NbMoSe4 [Cm], neutral Nb vacancy, 36-atom cell, from the pure elements by PBE+D3(BJ) => formation enthalpy 5.27 eV
beta-SbO2 [C2/c], (110) surface, 7.9 Å film by r2SCAN meta-GGA => E_vac − E_F 6.55 eV
rhombohedral alite (C3S), neutral O vacancy (site 2 of 9), pure-element reservoirs, 27-atom supercell by SevenNet-0+D3(BJ) (machine-learned potential) => formation enthalpy 6.22 eV
FeB-type titanium monosilicide [No. 62] by DFT (PBEsol) => ΔH_f -0.85 eV/atom; vs measured: formation enthalpy -143 kJ/mol (mass spectrometry)
Al3Ag [Pm-3m], (111) surface, 11.6 Å film by r2SCAN meta-GGA => DOS near E_F (about ±0.2 eV) 0.394 states/eV per atom
Ge4Bi3SbTe10 [No. 6] by DFT (PBE) => ΔH_f -0.11 eV/atom
MoWReS5Se, two-dimensional structure by WC (remark: doubtful) => E_vac − E_F 4.11 eV
ordered Hf0.5Ti0.5Br3Cl [No. 3] by PBE+D3(BJ) => volume per atom 29.8 Å³ per atom
GeIn2Te4, Cl replacing Te (6-fold site) in a sheet, 25% Cl doping by r2SCAN meta-GGA => lattice parameter along the a axis 4.213 angstrom, height difference Δz between the highest and lowest atoms 10.74 angstrom, average distance from the dopant site to its 6 nearest neighbors 3.146 angstrom, areal strain based on area per atom -1.978 %
ordered PbTe0.5S0.5 [No. 123], Bi replacing Te, site fraction 1/8 by DFT (PBEsol) => lattice parameter along the a axis 4.387 angstrom, cell length c 6.200 angstrom, average distance from the dopant site to its 6 nearest neighbors 3.099 angstrom, atomic volume change ΔΩ/Ω_0 -0.265 %
ordered ScTa0.5Nb0.5O4 [No. 1] by DFT-LDA => electron effective mass m* 1.40 m₀
GaAl2Sb3(010) slab [No. 44], film thickness 19.6 Å by DFT (PBEsol) => IP 4.71 eV
GeSiCSn(11-20) slab [No. 156], film thickness 7.4 Å by DFT (PBEsol) => conduction band minimum below the vacuum level 4.34 eV
ordered GaSe0.5S0.5 [No. 160], Cl replacing S (site 1 of 2), site fraction 1/8 by DFT-LDA (remark: doubtful: the moment doesn't fit the electron count, so bands are partly filled on this k-mesh) => calculated energy gap between occupied and unoccupied states 0.000 eV
Ti2ZrSSe5 [No. 156], neutral native Se interstitial, pure-element reservoirs, 36-atom supercell by PBE+D3(BJ) => formation enthalpy 2.10 eV
MnSe [C2/m], neutral N interstitial, under +2% of biaxial strain in the (11-20) plane, 36-atom cell by DFT-LDA (remark: doubtful) => total spin moment per cell 0.333 Bohr magnetons, max. atomic spin moment m_s 4.440 Bohr magnetons
MoReS4, sheet, under +1.6% of biaxial strain in its plane by WC => E_vac − E_F 4.47 eV
FeTaS4 [No. 187] by r2SCAN meta-GGA => DOS near E_F (about ±0.4 eV) 0.519 states/eV per atom, spin polarization P close to the Fermi level 1.58 %, max. atomic spin moment m_s 2.179 Bohr magnetons
MnFe2Si(110) slab [No. 225], film thickness 7.7 Å by DFT-LDA => surface energy σ 2.86 J m-2
YLuB4C4 [No. 83] by PET-MAD-S 1.6 (machine-learned potential) => volume per atom 10.0 Å³ per atom
TiGeO4(010) slab [No. 65], film thickness 9.8 Å by DFT (PBE) => surface energy σ 0.95 J m-2
PtPdGeSi(100) slab [No. 31], film thickness 3.6 Å by r2SCAN+rVV10 (remark: doubtful: it includes the strain energy of another functional's geometry) => surface energy σ 1.28 J m-2
Sn2SbBr [No. 166] by PBE0 => calculated electronic band gap 0.64 eV
ordered Sc2Se0.5Te2.5, two-dimensional structure by HSEsol => IP 5.75 eV
Ba3Ta2O8 [No. 166] by SevenNet-l3i5+D3(BJ) (machine-learned potential) => incompressibility 71 GPa
ordered Mg0.5Zn0.5Se(10-10) slab [No. 166], film thickness 7.7 Å by r2SCAN+rVV10 => calculated smallest direct gap 0.799 eV
RbKSn2O3 [R-3m] by DFT (PBE) => incompressibility 26 GPa
ordered Sn0.5Si0.5O2(010) slab [No. 65], film thickness 12.7 Å by CHGNet 0.3.0 (machine-learned potential) => surface energy σ 0.98 J m-2
Co3Pd(110) slab [No. 47], film thickness 8.3 Å by DFT (PBE) => DOS near E_F (about ±0.2 eV) 0.975 states/eV per atom, spin polarization P close to the Fermi level -73.99 %, max. atomic spin moment m_s 1.889 Bohr magnetons
AgCuIn4 [I422], (100) surface, 13.8 Å film by DFT (PBE) => E_vac − E_F 3.94 eV
Hf2Ta3CN4 [No. 8] by PET-OMat-S (machine-learned potential) => incompressibility 273 GPa
InAlO3 [No. 155] by MACE-MPA-0+D3(BJ) (machine-learned potential) => G_Hill 89.65 GPa, Hill-averaged Young's modulus 233.1 GPa, C11 345.8 GPa, C12 163.9 GPa, C13 116.6 GPa, C33 283.3 GPa